First-principles data

Crystal, Space group, Case, Theory, Remark, Cell volume per atom [Å³ per atom], experimental value
trigonal ZrTi4HfN6, No. 156, -, HSE12, -, 10.1, -
trigonal NiPd2In3, No. 164, -, r2SCAN+rVV10, -, 16.5, -
rhombohedral Mg4HgS2Se3, No. 160, -, AM05, -, 25.9, -
TaSiTe, P4/nmm, -, r2SCAN+rVV10, -, 21.0, -
orthorhombic V5Al, No. 65, -, DFT-LDA, -, 12.9, -
rhombohedral Hf2TiSe6, No. 148, -1.5% biaxial strain in the (0001) plane, HSE06+D3(BJ), -, 22.0, -
In3Ga2Al2P7, R3m, -, PET-OMat-S (machine-learned potential), -, 23.2, -
fergusonite LaNbO4, -, -2% biaxial strain in the (010) plane, r2SCAN meta-GGA, -, 13.7, unstrained LaNbO4 (C2/c): volume = 13.95 Å³/atom (diffraction)
cubic CuGaC4N4, No. 215, +0.75% uniaxial strain along [111], DFT (PBEsol), -, 19.5, -
monoclinic Sr2Ca2IBr7, No. 8, -, PET-OMat-S+D3(BJ) (machine-learned potential), -, 35.6, -
orthorhombic Si5C3, No. 38, -, r2SCAN meta-GGA, doubtful: it relaxed to a cell whose proportions differ from the given one's by over 8%, 12.5, -
triclinic Sr3Hf3Sb2P4, No. 2, -, PET-MAD-S 1.6 (machine-learned potential), -, 25.0, -